First-principles data

As measured, unstrained BiPd (Cmc21) has a volume of 20.90 Å³/atom (diffraction). PBEsol gives BiPd (Cmc21) (-0.8% biaxial strain in the (100) plane) an atomic volume of 21 Å3/atom.
rSCAN gives a sheet of Cd2BiI (remark: doubtful) a WF of 4.1 eV.
GFN1-xTB (tight binding) predicts that Al2 As1 P1 (R3m) (+0.5% (0001) biaxial strain) has an atomic volume of 22 Å3/atom.
GFN1-xTB (tight binding) gives Al4 As1 P3 (Cm) (-2.4% uniaxial strain parallel to [010]) an atomic volume of 21 Å3/atom.